ordered SnS1.25Se0.75 in Cm, monoclinic, -1% biaxial strain in the (001) plane | PBEsol | V/N 24.0 Å³ per atom
ZrMnAu in C2/m, monoclinic | PBEsol | V/N 17.2 Å³ per atom
Ni3Ag3Sn2 in Amm2 | PET-OMat-S (machine-learned potential) | V/N 16.1 Å³ per atom
Pt2Hg3Sn in R3m, rhombohedral | PET-MAD-S 1.6 (machine-learned potential) | V/N 22.5 Å³ per atom
SbAs in R3m, rhombohedral | SevenNet-l3i5 (machine-learned potential) | V/N 27.0 Å³ per atom; vs observed: SbAs (R-3m): volume 25.35 Å³/atom (diffraction)
CeOS in F-43m, cubic | PBE+D3(BJ) | V/N 18.5 Å³ per atom
hexagonal close-packed Ru | r²SCAN | V/N 13.5 Å³ per atom; vs observed: volume 13.57 Å³/atom (diffraction)
cubic BaTiO3 in Pm-3m, +2% biaxial strain in the (001) plane | PBE | V/N 13.3 Å³ per atom; vs observed: unstrained BaTiO3 (Pm-3m): volume 12.89 Å³/atom (diffraction)